HfTiO4 (space group C2), (100) surface, 4.8 Å film
functional: DFT-PBEsol
electron affinity: 4.10 eV

Mg2Cd2ZnHgTe6 (space group C2)
functional: DFT-PBE
volume: 34.2 Å³/atom

ZrGa3 (100) (space group #139), t_film = 7.8 Å
functional: DFT-PBE
mean distance to the nearest neighbour: 2.771 Å
distance between the film's outermost nuclei: 6.185 Å
shortest distance between two atoms: 2.749 Å

orthorhombic nickel germanide
functional: DFT-r2SCAN
volume: 13.3 Å³/atom
measured: volume 13.40 Å³/atom (diffraction)

GeSiN2O (010) (space group #9), t_film = 5.6 Å
functional: PBE0@PBE
calculated band gap: 4.19 eV

ordered Cd0.5Zn0.5ClBr (space group #8), 2D sheet, 1-layer
functional: SCAN
electron effective mass: 0.41 m_e

Rb2KAsClF5 (space group #107)
functional: DFT-r2SCAN
hole mass (harmonic mean over directions): 2.992 m_e

PtNiCu2 (110) (space group #25), t_film = 8.5 Å
functional: DFT-PBEsol
calculated band gap: 0.00 eV

GeSiO4 (space group P21/c), (010) surface, 8.7 Å film
functional: revPBE+D3(BJ)
ionization potential: 8.35 eV

ordered InAs0.8Sb0.2 (space group #160)
functional: DFT-PBE
lattice constant a: 4.441 Å
lattice constant c: 54.41 Å

WMo2, (001)-oriented film, parent-cubic {110} orientation, thickness of about 13 Å, with replacement of the outermost molybdenum by cobalt
functional: DFT-PBEsol
mean distance to the nearest neighbour: 2.514 Å
height between the outermost atoms: 10.34 Å
distance from a replaced site to the nearest atom of the rest of the film: 2.416 Å

Hf2ZrSnO8 (space group #47), neutral O-site vacancy (next to 2 Hf and 1 Zr), simulation box of 24 atoms
functional: vdW-DF
calculated widest gap near the Fermi level: 2.069 eV
calculated gap between filled and empty levels: 0.000 eV

HfVNiSi2 (100) (space group #119), t_film = 7.5 Å
functional: RPBE
work function: 4.16 eV

Zr2TaNb5N5 (space group #25)
functional: DFT-r2SCAN
density of states within about 0.4 eV of the Fermi level: 0.550 states/eV per atom

TiCu6Ga (space group #123), Li incorporated on the Ga sublattice, 1/4 substitution
functional: DFT-PBE
substitution energy: 0.27 eV

ordered Mg0.5Cd0.5Cl2 (space group #12), 2D sheet, 1-layer
functional: DFT-r2SCAN
electron affinity: 3.38 eV

Ag2CuSn (010) (space group #11), t_film = 9.1 Å
functional: DFT-PBEsol
work function: 4.53 eV

silicon phosphide (SiP), 2D sheet
functional: DFT-PBE
ionization potential: 5.83 eV

CdZn2SSe2 (11-20) (space group #156), t_film = 6.0 Å
functional: DFT-PBEsol
ionization potential: 5.74 eV

SrSn3 (space group #221)
functional: WC
highest zone-centre vibration of the computed cell: 146.8 cm⁻¹

tin monoxide (SnO), 2D sheet
functional: DFT-PBE
remark: doubtful: the cells may differ in a second way, such as a distortion that only some of them made, so their differences needn't come from the stated change
electron affinity: 2.48 eV

rock-salt calcium selenide (110), t_film = 12.5 Å
functional: PET-MAD-S 1.6 (machine-learned potential)
surface energy: 0.90 J/m2

GeSb2Se2Te2 (space group #160)
functional: rVV10
formation energy: -0.17 eV/atom

SnSSe, neutral S-on-Sn antisite (next to 2 S and 4 Se) in a sheet, simulation box of 36 atoms
functional: DFT-PBE
ionization potential: 6.24 eV